We ran GGA-PBEsol on GaAl3P2As2 in P-4m2 and found that its lattice parameter a is 3.938 Å, its cell parameter along the c axis is 11.13 Å, its ρ_calc is 3.486 g/cm^3 and its mean distance to the closest neighbouring atom is 2.404 Å.
We ran r2SCAN meta-GGA on kotulskite (PdTe) in P63/mmc (-3.6% uniaxial strain along [0001], other dimensions held) and found that its theoretical electronic band gap is 0.00 eV. Experiment gives unstrained PdTe (NiAs type, P63/mmc) a band gap of 0 eV (a metal, no gap).
We ran GGA-PBEsol on Ag2CuAl in P3m1 and found that its lowest zone-center optical phonon frequency (negative if imaginary) is 60.24 cm^-1, its phonon-limited basal-plane resistivity at 300 K is 6.581 micro-ohm cm, its c-axis ρe-ph at 300 K is 6.669 micro-ohm cm, its electron-phonon interaction constant lambda is 0.289 and its average distance an electron travels between collisions at 300 K is 16.98 nm.
When CdBeSSe in P3m1 is calculated with DFT-LDA, the B0 is 71 GPa.
When Zn2SSe in P-4m2 (+3% biaxial strain in the (001) plane) is calculated with GGA-PBEsol, the static relative permittivity is 10.1.
When NaNGeO in R3m is calculated with LAK, the theoretical direct band gap is 0.894 eV.
We ran r2SCAN meta-GGA on Cu in Fm-3m (biaxial ε∥ = -1.6%, (001) plane) and found that its average volume per atom is 11.3 A^3/atom. In experiments on unstrained Cu (Fm-3m), the volume is 11.81 Å³/atom (diffraction).
We ran GGA-PBEsol on GaBP2 in P3m1 (+2% biaxial strain parallel to (0001), zero out-of-plane strain) and found that its energy relative to the unstrained structure is 9.453 meV per atom and its average in-plane stress (σxx + σyy)/2 (tensile > 0) is 4.994 GPa.
When ordered Zr0.5Ti0.5N in R-3m is calculated with r2SCAN meta-GGA, the enthalpy of formation is -1.93 eV/atom.
We ran DFT-LDA on cubic AlP (under uniaxial strain of +0.8% in the [001] direction) and found that its electron effective mass is 0.32 m0.
We ran GGA-PBE on KF in Fm-3m and found that its B0 is 29 GPa. In experiments on it, the bulk modulus is 34.2 GPa (4.2 K).
When B2AsSb in R3m (under uniaxial strain of +1.5% in the [0001] direction) is calculated with r2SCAN meta-GGA, the average volume per atom is 16.1 A^3/atom.
We ran PET-OMAD-S (machine-learned potential) on CaAl2Si2-type BaMg2As2 in P-3m1 and found that its average volume per atom is 26.5 A^3/atom.
When chalcopyrite LiGaSe2 is calculated with mBJ, the theoretical electronic band gap is 3.34 eV. When LiGaSe2 (I-42d) is measured, the band gap is 3.4 eV (powder, optical band gap).
We ran bond-order (force field) on sphalerite ZnTe and found that its average volume per atom is 27.4 A^3/atom. When it is measured, the volume is 28.22 Å³/atom (diffraction).
When TaCu2Ga in Fm-3m is calculated with DFT-LDA (remark: doubtful), the DOS near EF (about ±0.2 eV) is 0.493 states/eV per atom.
We ran GGA-PBEsol on AlB2-type HfB2 in P6/mmm and found that its lattice parameter a is 3.128 Å, its cell parameter along the c axis is 3.455 Å, its ρ_calc is 11.35 g/cm^3, its mean distance to the closest neighbouring atom is 2.037 Å, its d_min(B–first shell) is 1.806 Å and its longest B bond length in the first coordination shell is 1.806 Å. In the lab, it shows a = 3.142, c = 3.476 Å (hexagonal) and a density of 11.2 g/cm³ (AlB2 type, X-ray density).
We ran PET-MAD-S 1.6 (machine-learned potential) on TiTaRhAl in P4mm and found that its average volume per atom is 15.6 A^3/atom.
We ran WC+SOC on InTe in Fm-3m and found that its DOS near EF (about ±0.2 eV) is 0.473 states/eV per atom and its mean carrier speed at the Fermi energy is 9.797 10⁵ m/s.
When ordered Al0.5In0.5 in P4/mmm is calculated with rSCAN, the DOS near EF (about ±0.4 eV) is 0.413 states/eV per atom.
We ran GGA-PBE on theta-TaN in P-6m2 and found that its DOS near EF (about ±0.2 eV) is 0.035 states/eV per atom.
When InAl2PAs2 in I-4m2 (+0.75% biaxial strain in the (001) plane) is calculated with GGA-PBEsol, the electron effective mass is 0.10 m0.
When cubic diamond (C) (under uniaxial strain of -0.8% in the [001] direction) is calculated with PBE0@PBE, the theoretical direct band gap is 7.483 eV. In experiments on unstrained C (diamond, Fd-3m), the smallest direct gap is 7.3 eV (Γ25'v to Γ15c).
When c-BAs (biaxial ε∥ = +1.5%, (001) plane) is calculated with GW (G0W0@PBE), the theoretical electronic band gap is 1.39 eV. When unstrained BAs (cubic (zinc blende), F-43m) is measured, the band gap is 1.82 eV (single crystal, 300 K, UV-visible absorption).
When RbO3Cl in R3m is calculated with HSE06@PBE, the theoretical direct band gap is 6.861 eV.
We ran PET-OMat-S (machine-learned potential) on YAlN2 in P3m1 (-1% biaxial strain in the (0001) plane) and found that its energy relative to the unstrained structure is 1.550 meV per atom and its average in-plane stress (σxx + σyy)/2 (tensile > 0) is -1.751 GPa.
When Hf2Au in I4/mmm (biaxial ε∥ = +0.8%, (001) plane) is calculated with PBE+rVV10L, the average volume per atom is 20.4 A^3/atom. When unstrained Hf2Au (I4/mmm) is measured, the volume is 20.19 Å³/atom (diffraction).
We ran GGA-PBE on rock-salt PbSe (under uniaxial strain of +2.4% in the [001] direction) and found that its electron effective mass is 0.13 m0. Experimentally, unstrained PbSe (Fm-3m) has an electron mass of 0.07 m_e (300 K).
When AlB2N2P in I-4m2 is calculated with WC, the reciprocal of the direction-averaged inverse hole effective mass is 0.376 m0.
We ran r2SCAN meta-GGA on PtAg in P4/mmm and found that its DOS near EF (about ±0.2 eV) is 0.536 states/eV per atom, its mean carrier speed at the Fermi energy is 6.516 10⁵ m/s, its Hill shear modulus is 44.54 GPa, its aggregate Young's modulus Y (VRH) is 123.0 GPa, its elastic constant C11 is 302.6 GPa and its elastic constant C12 is 95.98 GPa.
When cubic SrF2 in Fm-3m (at 10 GPa) is calculated with GW (G0W0@PBE), the theoretical direct band gap is 10.89 eV.
We ran GGA-PBEsol on Ta2IrCu in I4/mmm and found that its elastic constant C13 is 199.5 GPa, its elastic constant C33 is 379.1 GPa, its elastic constant C44 is 129.2 GPa, its free-carrier plasma energy averaged over all directions is 5.716 eV, its in-plane Drude plasma frequency is 5.723 eV and its ħω_p,c is 5.702 eV.